First-principles data

Crystal & Space group & System & observed & Theory & Remark & Result \\
\hline
GaAlN2 & P3m1 & -1% biaxial strain in the (0001) plane & - & DFT-PBE & - & cell parameter a 3.141 Å; lattice parameter c 15.49 Å; mass per unit volume 4.694 g/cm³; avg. NN distance r$_{NN}$ 1.916 Å; shortest bond length from Ga to its first coordination sphere 1.936 Å; distance from Ga to its farthest first-shell neighbor 1.982 Å \\
trigonal tellurium & P3$_2$21, No. 154 & - & C44 30.9 GPa (at room temperature, on a single crystal), Poisson's ratio 0.33 (hexagonal), longitudinal speed of sound 2610 m/s, transverse speed of sound 1.41 km/s (polycrystal, 98% dense, ultrasonic pulse-echo), Debye temperature 153 K (low temperature limit) & DFT-PBEsol & - & elastic stiffness constant C$_{44}$ 45.76 GPa; polycrystalline Poisson's ratio ν (Hill average) 0.234; longitudinal sound velocity v$_l$ (polycrystalline) 3.195 km/s; aggregate shear-wave velocity V$_S$ 1.882 km/s; θ$_D$^el 195.5 K \\
GaAlNAs & P3m1, No. 156 & - & - & DFT-PBE & - & electronic density of states near the Fermi level (within about 0.2 eV) 0.103 states/eV per atom \\
molybdenum monoarsenide & P6$_3$/mmc, No. 194 & - & - & PET-MAD-S 1.6 (machine-learned potential) & - & volume 16.2 Å^3/atom \\
lithium bismuthate & R3c, No. 161 & using the LiNbO$_3$ cell parameters & - & DFT-PBEsol & doubtful & static dielectric constant 15.2 \\
diaspore-type HScO$_2$ & - & - & - & DFT-HSE06 & - & theoretical energy gap 6.50 eV \\
ordered HgBr$_{0.5}$I$_{0.5}$ & I4mm, No. 107 & under biaxial strain of +3% in the (110) plane & - & DFT-PBEsol & - & volume 33.6 Å^3/atom \\
CaY$_2$CrO$_6$ & R-3, No. 148 & at 4 gigapascals & - & DFT-PBEsol & - & cell parameter a 5.638 Å; lattice parameter c 13.13 Å; mass per unit volume 5.041 g/cm³; avg. NN distance r$_{NN}$ 1.997 Å; shortest bond length from Ca to its first coordination sphere 2.245 Å; distance from Ca to its farthest first-shell neighbor 2.245 Å \\
Hf3Zr2N5 & Immm & +2% biaxial strain in the (100) plane & - & PET-OMAD-S (machine-learned potential) & - & elastic strain energy 13.07 meV per atom; mean biaxial stress (tension positive) 8.824 GPa \\
Ba2TiSnO6 & P4/mmm & +1% biaxial strain in the (001) plane & - & DFT-PBE & - & elastic strain energy 2.203 meV per atom; mean biaxial stress (tension positive) 2.720 GPa \\
La$_2$ScFeO$_6$ & P4/mmm, No. 123 & using the La$_2$ScAlO$_6$ cell parameters & - & DFT (LDA) & - & total magnetic moment per atom 0.22 μB/atom \\
AgBiO$_2$ & R-3m, No. 166 & under biaxial strain of +1.5% in the (0001) plane & - & DFT-PBE & without LO-TO splitting & highest optical phonon frequency at Γ 518 cm⁻¹ \\
NiAs-type nickel monotelluride & - & - & volume 18.15 Å³/atom (diffraction) & CHGNet 0.3.0 (machine-learned potential) & - & volume 18.4 Å^3/atom \\
VO2 & I4/mmm & -0.5% biaxial strain in the (100) plane & - & DFT-PBEsol & - & total magnetic moment per atom 0.32 μB/atom \\
SrPbTi2O6 & Amm2 & - & - & MACE-MPA-0 (machine-learned potential) & - & ΔE$_f$ -2.88 eV atom⁻¹ \\
AlVAs$_2$I$_2$ & Amm2, No. 38 & +3% [100] uniaxial strain, lateral dimensions fixed & - & PBE+D3(BJ) & - & electronic density of states near the Fermi level (within about 0.4 eV) 0.504 states/eV per atom; largest local spin magnetic moment μ$_{spin}$ 2.342 μ_B; elastic strain energy 2.801 meV per atom; applied uniaxial stress (σ > 0 for tension) 1.133 GPa \\